DFT results

- Bi1 I6 In1 K2 [Fm-3m], at 4.5 GPa: PBEsol lattice parameter a 11.59 angstrom, crystal density 4.959 g/cm3, nearest-neighbor distance averaged over all atoms 3.119 angstrom, shortest I nearest-neighbour distance 2.867 angstrom, maximum first-shell I–neighbour separation r_max 2.930 angstrom, relative volume change -16.95 %
- Cd1 Cu2 Se4 Si1 [I-4]: PBEsol directional harmonic mean hole mass ⟨1/m_h*⟩⁻¹ 0.161 m_0
- La2 O6 Sn1 Sr1 [R32]: SevenNet-l3i5+D3(BJ) (machine-learned potential) V/N 18 Å³/atom
- Ga1 Ge1 Pd4 [P-6m2]: vdW-DF-C09 density of states within about 0.2 eV of the Fermi energy 0.422 states/eV per atom
- H3 Hf1 Mg1 [Cmcm]: PBEsol (remark: doubtful: the k-mesh, or the interpolation on it, may be too coarse) density of states within about 0.2 eV of the Fermi energy 0.241 states/eV per atom
- Ag1 La1 O2 [P-6m2]: PBE V/N 18 Å³/atom
- Ge1 Pt8 Si3 [P2/m]: PET-OMAD-S (machine-learned potential) (remark: without LO-TO splitting) highest optical phonon frequency at Γ 376 cm-1
- B2 Li1 Na1 O4 [I-4], I-4-type order, 33% pairs of dissimilar atoms: PBE heat of formation -2.3 eV/atom
- N3 Nb1 Ta1 Ti1 [I4mm]: SevenNet-l3i5 (machine-learned potential) V/N 11 Å³/atom
- O4 Sn3 Zn1 [Pmm2], +3% isotropic strain within the (001) plane: PBE+D3(BJ) maximum first-shell O–neighbour separation r_max 2.296 angstrom
- K4P3Cl3 [Cm]: PET-OMAD-S (machine-learned potential) (remark: doubtful: it relaxed to a cell whose proportions differ from the given one's by over 8%) V/N 36 Å³/atom
- Ag3 In1 O2 [R-3m]: MACE-MPA-0 (machine-learned potential) lowest zone-centre optic mode frequency (negative when imaginary) 25.62 cm-1
- Au1 Cu1 Sn2 [P3m1], -2.4% isotropic strain within the (0001) plane: PBE (remark: doubtful) strain-induced change in total energy 12.14 meV per atom
- A15 Ti3Ir [Pm-3n], -0.8% [111] uniaxial strain: PET-MAD-S 1.6 (machine-learned potential) lowest zone-centre optic mode frequency (negative when imaginary) 120.7 cm-1
- rock-salt CrN [Fm-3m]: PBEsol (remark: not the ground state) bulk modulus K 223 GPa; vs observed: bulk modulus 257 GPa (powder, 300 K, synchrotron X-ray diffraction in a large-volume press)
- Co4 Nb1 Ti1 [Pmma]: PBEsol lattice parameter a 4.668 angstrom, lattice constant b 4.666 angstrom, lattice parameter c 6.602 angstrom, crystal density 8.695 g/cm3, nearest-neighbor distance averaged over all atoms 2.454 angstrom, shortest Nb nearest-neighbour distance 2.712 angstrom
- cubic Laves phase NbCr2: SevenNet-l3i5 (machine-learned potential) V/N 14 Å³/atom; vs observed: volume 14.13 Å³/atom (diffraction)
- Mo1 Se1 Te1 [R3m], sheared by +1.5% between the [1-100] and [0001] axes: LDA (remark: doubtful) electron effective mass m* 0.52 m_0
- 8H-ZnS, +1.2% isotropic strain within the (0001) plane: Stillinger-Weber (force field) strain-induced change in total energy 1.649 meV per atom, mean in-plane stress σ_∥ (positive = tensile) 1.100 GPa
- TiO2(B) [C2/m], -1% uniaxial strain along [010]: r²SCAN lattice parameter a 12.27 angstrom, lattice constant b 3.706 angstrom, lattice parameter c 6.577 angstrom, crystal density 3.713 g/cm3, nearest-neighbor distance averaged over all atoms 1.852 angstrom, shortest Ti nearest-neighbour distance 1.770 angstrom; vs observed: TiO2 (C2/m): a = 12.197, b = 3.754, c = 6.535 Å (on the paper's own axes); unstrained TiO2 (TiO2(B), monoclinic, C2/m): density 3.73 g/cm³
- C4 Ir4 Sr1 Y1 [F222], at 2 GPa: PBEsol lattice parameter a 6.397 angstrom, lattice constant b 9.295 angstrom, lattice parameter c 9.378 angstrom, crystal density 11.83 g/cm3, nearest-neighbor distance averaged over all atoms 2.159 angstrom, shortest Ir nearest-neighbour distance 1.970 angstrom
- Nb1 S2 [P-3m1], constrained to the PtS2 lattice: PBE+D3(BJ) density of states within about 0.2 eV of the Fermi energy 0.903 states/eV per atom, mean Fermi velocity ⟨v_F⟩ 3.193 10⁵ m/s, Hill-averaged shear modulus G_H 42.05 GPa, Young's modulus (Voigt–Reuss–Hill average) 110.0 GPa, C11 131.8 GPa, C12 46.57 GPa
- Ga1 N3 Sc2 [Immm]: MACE-MPA-0 (machine-learned potential) Hill-averaged shear modulus G_H 114.2 GPa, Young's modulus (Voigt–Reuss–Hill average) 286.8 GPa
- W2MoN3 [Imm2], -1.2% biaxial strain in the (001) plane: PBEsol density of states within about 0.4 eV of the Fermi energy 0.508 states/eV per atom, strain-induced change in total energy 7.541 meV per atom, mean in-plane stress σ_∥ (positive = tensile) -10.06 GPa
- Fe4AsPCl2 [P4mm]: LDA density of states within about 0.4 eV of the Fermi energy 0.686 states/eV per atom, spin polarisation near the Fermi level -13.17 %, largest local magnetic moment (spin contribution) 2.180 μB
- Ge3 Pt8 Si5 [Pm], +1% isotropic strain within the (001) plane: rSCAN calculated VBM–CBM gap 0.0 eV
- Ag4 Ca1 P1 Sb1 [R3m]: PBEsol crystal density 7.504 g/cm3, nearest-neighbor distance averaged over all atoms 2.717 angstrom, lattice parameter a 4.522 angstrom, lattice parameter c 23.40 angstrom, average of the 14 shortest interatomic distances from the Ca site 3.309 angstrom
- Hg1 Pb1 S1 Se1 [R3m]: PBE (remark: doubtful: it includes the strain energy of another functional's geometry) heat of formation -0.2 eV/atom
- Bi2 Ga1 Tl1 [P4/mmm], at 1.5 GPa: PET-MAD-S 1.6 (machine-learned potential) V/N 28 Å³/atom
- Al1 In1 Na2 O12 Si4 [C2]: PBE V/N 11 Å³/atom
- CsVI3 [P63/mmc], spins alternating (0001) planes: r²SCAN net magnetization 0.0 μB per atom
- Al3 Ga1 N4 [Pm]: PBEsol lowest zone-centre optic mode frequency (negative when imaginary) 171.5 cm-1, orientationally averaged electronic relative permittivity ε_r,∞ 4.837, long-wavelength index of refraction (isotropic average) 2.199